Computed values

formula, symmetry, case, observed, functional, remark, result
TaSbO5, Pmc21, -, -, rSCAN, -, reciprocal of the direction-averaged inverse hole effective mass 1.888 m0
NiPS3, C2/m, "[100], [010] shear strain component = +2.25%", "unstrained NiPS3 (monoclinic layered honeycomb, C2/m): ordered moment = 1.05 μB (for Ni, quoted from earlier experiment)", PBE+D3(BJ), -, reciprocal of the direction-averaged inverse hole effective mass 0.764 m0; maximum site-projected spin moment 1.078 μB; strain energy Es 1.546 meV atom⁻¹; shear stress 1.240 GPa
Li2VSbO6, P4/m, -, -, DFT-PBE, -, reciprocal of the direction-averaged inverse hole effective mass 1.632 m0
NaKCl2, P-3m1, -, -, TASK, -, reciprocal of the direction-averaged inverse hole effective mass 2.028 m0
GeSi2O6, C2, "(001) biaxial strain, ε∥ = +2%, ε⊥ = 0", -, PBE+D3(BJ), doubtful, reciprocal of the direction-averaged inverse hole effective mass 3.287 m0
SnGeO4, Pmn21, "under uniaxial strain of +1.5% in the [100] direction, other dimensions fixed", -, DFT (LDA), -, reciprocal of the direction-averaged inverse hole effective mass 1.407 m0; strain energy Es 3.106 meV atom⁻¹; uniaxial tensile stress (negative in compression) 6.583 GPa
TiSiC2, P63mc, "(11-20) biaxial strain, ε = -1.6%", -, SCAN, -, reciprocal of the direction-averaged inverse hole effective mass 1.446 m0; strain energy Es 7.745 meV atom⁻¹; mean in-plane stress σ∥ (positive = tensile) -6.682 GPa
AlIn2P2As, P3m1, -, -, optB88-vdW, -, reciprocal of the direction-averaged inverse hole effective mass 0.112 m0
IrVSi, F-43m, -, -, rSCAN, doubtful, reciprocal of the direction-averaged inverse hole effective mass 0.856 m0
GeTi2O6, C222, same cell size and shape as GeHf2O6, -, DFT-PBE, -, reciprocal of the direction-averaged inverse hole effective mass 2.586 m0
HgPbTe2, R3m, "(0001) biaxial strain, ε = +2.4%", -, r²SCAN+D3(BJ), -, reciprocal of the direction-averaged inverse hole effective mass 0.460 m0; strain energy Es 7.668 meV atom⁻¹; mean in-plane stress σ∥ (positive = tensile) 1.324 GPa
W4S7Te, Cm, +1.6% uniaxial strain parallel to [100], -, GLLB-SC, -, reciprocal of the direction-averaged inverse hole effective mass 0.728 m0